Calculated properties

tetragonal NaTl3Se4 [I422] / r2SCAN+rVV10 / volume: 26.9 Å3/atom
RbY2CuS4 [Cmcm] / hybrid DFT (HSE06) / volume: 23.5 Å3/atom
tetragonal La2Lu3Pd2Ag2 [I4mm] / DFT (r2SCAN) / volume: 24.0 Å3/atom
rhombohedral Cs2W2O7 [R-3m] / r2SCAN+rVV10 / volume: 27.6 Å3/atom
tetragonal KBH4 / DFT (r2SCAN) / volume: 12.0 Å3/atom [expt.: volume 12.01 Å³/atom (diffraction)]
monoclinic AgAuBr2 [C2/m] / vdW-DF-cx / volume: 26.9 Å3/atom
La5LuGe2 [Amm2] / DFT (r2SCAN) / volume: 32.5 Å3/atom
tetragonal SrIn6Bi [P4/mmm] / DFT (r2SCAN) / volume: 28.3 Å3/atom
NaCuO2 [C2/m] / DFT (r2SCAN) / volume: 11.5 Å3/atom [expt.: volume 11.45 Å³/atom (diffraction)]
IBr2Cl [P21/m] / r2SCAN+rVV10 / volume: 32.3 Å3/atom
Cs3Cd4As4 [Pmm2] / DFT (r2SCAN) / volume: 33.2 Å3/atom
tetragonal Zr2Ag2Al [I4/mmm] / DFT (r2SCAN) / volume: 19.0 Å3/atom